Calculated properties

## AgAlO$_2$ (space group Pna2$_1$)
HSE06 results
theoretical band gap: 2.40 eV
lab value: band gap = 2.95 eV (powder)